DFT results

At the PET-OMat-S (machine-learned potential) level, rhombohedral KSbN2O8 (No. 148) (remark: without LO-TO splitting) shows a highest optical phonon frequency at Γ of 1319 cm^-1.
According to PBEsol, rhombohedral yttrium gallium nitride YGaN2 (No. 166) (remark: without LO-TO splitting) has a highest optical phonon frequency at Γ of 585 cm^-1.
According to rev-vdW-DF2, ScBN2 (P-3m1) (remark: without LO-TO splitting) has a highest optical phonon frequency at Γ of 907 cm^-1.
According to PW91, WGa3 (I4/mmm) (remark: without LO-TO splitting) has a highest optical phonon frequency at Γ of 196 cm^-1.
According to MACE-MPA-0 (machine-learned potential), rhombohedral cadmium indium aluminum oxide CdInAlO4 (No. 160) (-1.5% axial strain in the [0001] direction) (remark: without LO-TO splitting) has a highest optical phonon frequency at Γ of 660 cm^-1.
At the MACE-MPA-0 (machine-learned potential) level, tetragonal magnesium tin nitride MgSnN2 (No. 122) (remark: without LO-TO splitting) shows a highest optical phonon frequency at Γ of 599 cm^-1.
According to PET-OMat-S+D3(BJ) (machine-learned potential), monoclinic ordered AlP0.5As0.5 (No. 6) (remark: without LO-TO splitting) has a highest optical phonon frequency at Γ of 437 cm^-1.
At the PBE level, tetragonal ordered Mg0.5Cd0.5Te (No. 123) (remark: without LO-TO splitting) shows a highest optical phonon frequency at Γ of 132 cm^-1.
According to EAM (force field), rhombohedral Pd-Fe compound PdFe (No. 166) (remark: without LO-TO splitting) has a highest optical phonon frequency at Γ of 245 cm^-1.
At the vdW-DF-C09 level, GaBP2 (P3m1) (+2% uniaxial strain along [0001]) (remark: without LO-TO splitting) shows a highest optical phonon frequency at Γ of 682 cm^-1.
At the MACE-MPA-0 (machine-learned potential) level, trigonal In-Al-Bi compound In2AlBi3 (No. 156) (remark: without LO-TO splitting) shows a highest optical phonon frequency at Γ of 230 cm^-1.
According to PBE, C15 NaPt2 (No. 227) (remark: without LO-TO splitting) has a highest optical phonon frequency at Γ of 232 cm^-1.
According to PBE, B4 MgO (remark: without LO-TO splitting) has a highest optical phonon frequency at Γ of 516 cm^-1. Experimentally, MgO (rocksalt, Fm-3m) has a highest zone-centre phonon of 396.5 cm⁻¹ (single crystal, 295 K, infrared reflectance).
According to MACE-MPA-0 (machine-learned potential), collapsed tetragonal LaFe2As2 (No. 139) (remark: without LO-TO splitting) has a highest optical phonon frequency at Γ of 287 cm^-1.
At the r2SCAN level, a sheet of WSSe (-1% in-plane biaxial strain) (remark: without LO-TO splitting) shows a highest optical phonon frequency at Γ of 423 cm^-1.
According to PBE, Heusler MgPd2In (remark: without LO-TO splitting) has a highest optical phonon frequency at Γ of 235 cm^-1.
At the PBEsol level, orthorhombic La-Au compound LaAu (No. 63) (under an applied pressure of 1 GPa) (remark: without LO-TO splitting) shows a highest optical phonon frequency at Γ of 125 cm^-1.
At the PET-OMat-S (machine-learned potential) level, orthorhombic HfTaSiGe (No. 31) (remark: without LO-TO splitting) shows a highest optical phonon frequency at Γ of 398 cm^-1.
At the PBEsol level, rhombohedral LaOF (R-3m) (remark: without LO-TO splitting) shows a highest optical phonon frequency at Γ of 454 cm^-1.
At the GFN1-xTB (tight binding) level, monoclinic ordered Al0.5Ga0.5P0.625As0.375 (No. 8) (remark: without LO-TO splitting) shows a highest optical phonon frequency at Γ of 385 cm^-1.
At the WC level, a sheet of H2FeO2 (+1% in-plane biaxial strain) (remark: without LO-TO splitting) shows a highest optical phonon frequency at Γ of 3698 cm^-1.
According to PET-OMAD-S (machine-learned potential), tetragonal perovskite BaTiO3 (+2.4% biaxial strain in (100), no Poisson relaxation) (remark: without LO-TO splitting) has a highest optical phonon frequency at Γ of 560 cm^-1. Measurements on unstrained BaTiO3 (P4mm) find a highest zone-centre phonon of 515 cm⁻¹ (single crystal, Raman).
At the PET-MAD-S 1.6 (machine-learned potential) level, tetragonal rubidium magnesium indium phosphide RbMgInP2 (No. 115) (remark: without LO-TO splitting) shows a highest optical phonon frequency at Γ of 322 cm^-1.
At the PBE level, orthorhombic tin lead sulfide SnPb2S3 (No. 71) (remark: without LO-TO splitting) shows a highest optical phonon frequency at Γ of 198 cm^-1.